| Compound | Symmetry | Case | Functional | Remark | Volume [Å³ per atom] | measured |
|---|---|---|---|---|---|---|
| IrSeF | R3m | - | optB88-vdW | - | 17.2 | - |
| Bi2SnIn2 | C2/m | - | r²SCAN+SOC | - | 30.1 | - |
| Ba4SrAu2O8 | I4/mmm | - | r²SCAN+D4 | - | 16.9 | - |
| VF5 | P4/n | pressure: 1.5 GPa | SevenNet-l3i5+D3(BJ) (machine-learned potential) | - | 12.9 | VF5 (Pnma) at ambient pressure: volume 14.16 Å³/atom (diffraction) |
| Mo4Rh3Pt | Cmm2 | - | r²SCAN+SOC | - | 14.6 | - |
| GaBAs2 | R3m | -0.5% biaxial strain in the (10-10) plane | PET-OMat-S (machine-learned potential) | - | 18.5 | - |
| Pt2CuZn | P4/mmm | - | DFT-LDA | - | 13.3 | - |
| CrGeS2 | R-3m | - | r2SCAN meta-GGA | not the ground state | 19.6 | - |